CdZn₃Se₂STe [#8] by DFT-PBEsol → lowest optical phonon at the zone centre (negative if imaginary) 51.60 cm⁻¹
Hf₂ZrPtS₈ [#12] by hybrid DFT (HSE06) → density 5.571 g/cm³, mean distance to the nearest neighbour 2.474 Å, lattice constant a 12.23 Å, lattice constant b 7.333 Å, lattice constant c 7.130 Å, β of the conventional cell 123.0 °
Cs₄BeSb₂ [#166] by hybrid DFT (HSE06) → lowest optical phonon at the zone centre (negative if imaginary) 24.14 cm⁻¹
HfNb [#227] by PBEsol+DMFT → largest lasting moment of a d shell in the paramagnet 0.169 μB, largest instantaneous moment of a d shell 1.761 μB, mass enhancement of the quasiparticles 1.068
Cs₂PbZnF₆ [#225], on the lattice of Rb2PbZnF6 by DFT (r2SCAN) → lowest optical phonon at the zone centre (negative if imaginary) 78.01 cm⁻¹, mean electronic relative permittivity 2.782, long-wavelength refractive index (mean over directions) 1.668, birefringence (extraordinary less ordinary index) 0.000
Ni₂CuAl [#225] by r²SCAN+rVV10 → calculated band gap 0.00 eV
L12 TiPt3 [Pm-3m], at 4 GPa by DFT-PBEsol → volume 14.6 Å³ per atom [measured: TiPt3 (Pm-3m) at ambient pressure: volume 14.80 Å³/atom (diffraction)]
Ba₃BSbO₃ [#194], on the lattice of Sr3BSbO3 by DFT (r2SCAN) → calculated smallest direct gap 1.837 eV
Ag₆AsPS₈ [#6] by DFT-PBEsol → volume 21.2 Å³ per atom
krypton [#194], at 3 GPa by TPSS → calculated smallest direct gap 7.989 eV [measured: Kr (solid, Fm-3m) at ambient pressure: band gap 11.7 eV (20 K, optical absorption)]
Mn₃HgS₃Te [#25] by DFT-PBEsol (remark: not the ground state) → calculated band gap 0.00 eV
AlGa₃N₂Sb₂ [#156] by LAK → density of states within about 0.2 eV of the Fermi level 0.187 states/eV per atom
hexabromodisilane [#148], at 2 GPa by HSE06+D3 → lattice constant a 6.354 Å, lattice constant c 20.55 Å, density 3.713 g/cm³, mean distance to the nearest neighbour 2.188 Å, shortest distance from Br to its first shell of neighbours 2.188 Å, longest distance from Br to its first shell of neighbours 2.188 Å
Ag3Pd [I4/mmm], on the lattice of Ag3Cu by DFT (r2SCAN) (remark: without LO-TO splitting) → highest zone-center phonon frequency 199 cm⁻¹
BaSr7Si16 [Pm] by DFT (r2SCAN) (remark: doubtful: it includes the strain energy of another functional's geometry) → formation energy -0.38 eV per atom
Hf2ZrN [Cmmm], +1.2% uniaxial strain along [010] by WC → density of states within about 0.2 eV of the Fermi level 0.467 states/eV per atom, mean Fermi velocity 3.755 10⁵ m/s